Computed values

Task: estimate the PW91 result for HfSi3O8 (space group C2/m).
Answer: computed largest gap near E_F 3.538 eV and computed energy of the lowest unoccupied state relative to the highest occupied state 3.538 eV

Q: What does PBE give for the (11-20) surface of B2NP (space group R3m) (8.7 Å film)?
A: The electron affinity (EA) is 4.6 eV.

Task: estimate the HSE06@PBE result for a sheet of α-GeSe (space group Pnma) (3 layers).
Answer: electron affinity (EA) 3.5 eV
In the lab, GeSe (Pnma) shows an electron affinity of 4.27 eV (ionisation energy less the band gap).

Task: estimate the PBE result for a molybdenum-on-tantalum substitution (Mo_Ta) in NbTaK2O6 (space group Fm-3m) (substitution level 1/4).
Answer: unit-cell edge length a 8.037 angstrom, average distance from the impurity site to the 6 nearest atoms 1.974 angstrom and volume change per atom -0.648 %

Task: estimate the PBE+D3(BJ) result for a 2D sheet of HfSSe (space group P-3m1) (2 layers thick).
Answer: electron affinity (EA) 5.0 eV

Q: What does PBEsol give for the (100) surface of Ag2CuSn (space group Pmn21) (6.9 Å film)?
A: The surface energy is 0.9 J m⁻².

Task: estimate the PBE+D4 result for the (11-20) surface of GaAlAs2 (space group P3m1) (6.0 Å film).
Answer: IP 5.4 eV

Task: estimate the PBE result for the (11-20) surface of SnPbSeTe (space group R3m) (4.5 Å thin film).
Answer: surface energy 0.2 J m⁻²

Task: estimate the RPBE result for the (010) surface of WTa (space group Cmmm) (18.5 Å thin film).
Answer: vacuum work function 4.6 eV

Task: estimate the PBE result for B2 TiRu.
Answer: unit-cell edge length a 3.081 angstrom, density 8.459 g cm⁻³, nearest-neighbor distance averaged over all atoms 2.668 angstrom and minimum interatomic distance 2.668 angstrom
As measured, it has a = 3.06 Å.

Q: What does PBEsol give for Sc7Cl10 (space group C2/m)?
A: The density of states within about 0.4 eV of the Fermi energy is 0.556 states/eV per atom.

Task: estimate the PBEsol+D3(BJ) result for the (100) surface of ordered GaP0.4As0.6 (space group Imm2) (7.9 Å thin film) (remark: doubtful: it includes the strain energy of another functional's geometry).
Answer: surface energy 1.0 J m⁻²

Task: estimate the PET-MAD-S 1.6 (machine-learned potential) result for Ag2Li7N3 (space group R-3m).
Answer: incompressibility 64 GPa

Q: What does r2SCAN give for neutral interstitial carbon (C_i) in SnSi5C6 (space group Cm) (24-atom host supercell, chemical potentials taken from the elemental phases) (remark: doubtful: it includes the strain energy of another functional's geometry)?
A: The ΔE_f is 5.5 eV.

Q: What does PBE give for the (001) surface of orthorhombic NiTiSi (space group Pnma) (7.0 Å thin film)?
A: The nearest-neighbor distance averaged over all atoms is 2.395 angstrom, the film thickness t from the outermost nuclear positions is 5.701 angstrom and the minimum interatomic distance is 2.277 angstrom.

Q: What does LDA give for a 2D sheet of NiBr2 (space group R-3m) (3 layers thick)?
A: The electron affinity (EA) is 5.6 eV.

Q: What does HSEsol give for O3-CoNaO2?
A: The computed largest gap near E_F is 4.019 eV and the computed energy of the lowest unoccupied state relative to the highest occupied state is 4.019 eV.

Q: What does optB86b-vdW give for the (11-20) surface of Be2CaAs2 (space group P-3m1) (11.4 Å thin film)?
A: The IP is 4.1 eV.

Q: What does PBE+D3(BJ) give for a sheet of Hf3SnSe2S6 (space group C2/m) (1 layer)?
A: The vacuum work function is 6.2 eV.

Q: What does PBEsol give for a neutral scandium monovacancy (V_Sc) (site 1 of 2) in ordered Sc0.75Al0.25N (space group Pmmm) (32-atom supercell under +0.75% (100) biaxial strain ({110} of the parent cubic lattice)) (remark: doubtful)?
A: The net spin magnetization integrated over the cell is 0.444 μB and the maximum local spin moment is 0.063 μB.

Q: What does r2SCAN give for TaNb2P3 (space group Fdd2)?
A: The computed energy of the lowest unoccupied state relative to the highest occupied state is 0.000 eV.

Task: estimate the RPBE result for NbV2C3 (space group P-3m1).
Answer: E_form -0.5 eV per atom

Q: What does rev-vdW-DF2 give for a 2D sheet of PbC2O4 (space group P-1) (1L)?
A: The electron affinity (EA) is 3.1 eV.

Task: estimate the LDA result for a sheet of W2S3Se (space group P2/m) (1 layer) (remark: doubtful).
Answer: electron affinity (EA) 4.2 eV

Q: What does MACE-MPA-0 (machine-learned potential) give for the (11-20) surface of Ga2NAs (space group P3m1) (7.3 Å thin film)?
A: The surface energy is 0.3 J m⁻².

Task: estimate the r2SCAN result for the (001) surface of PdNiSi2 (space group P21/m) (5.8 Å film) (remark: doubtful: it includes the strain energy of another functional's geometry).
Answer: surface energy 1.8 J m⁻²

Q: What does PBE give for the (110) surface of cubic CdTe (9.3 Å thin film)?
A: The IP is 5.3 eV.
In the lab, it shows an ionisation energy of 5.78 eV ((110) face).

Q: What does MACE-MPA-0 (machine-learned potential) give for a neutral zinc monovacancy (V_Zn) (site 4 of 4) in ordered Mg0.2Zn0.8O (space group R3m) (30-atom host supercell, chemical potentials taken from the elemental phases)?
A: The ΔE_f is 4.7 eV.

Task: estimate the PBE result for an antimony-on-selenium substitution (Sb_Se) in Zn3SnMg2S3Se3 (space group P31m) (substitution level 1/9).
Answer: ΔE_sub 2.1 eV

Task: estimate the PBE result for the (110) surface of zinc-blende HgSe (space group F-43m) (4.4 Å thin film).
Answer: IP 5.4 eV
Measurements on HgSe (F-43m) find an ionisation energy of 5.8 eV (photoelectric threshold).

Q: What does PBEsol give for ordered AlAs0.5Sb0.5 (space group P3m1)?
A: The V/N is 26 Å3/atom.

Task: estimate the PBEsol result for a sheet of Ge2BiSb3Te8 (space group Cm) (1 layer) (remark: doubtful).
Answer: IP 4.6 eV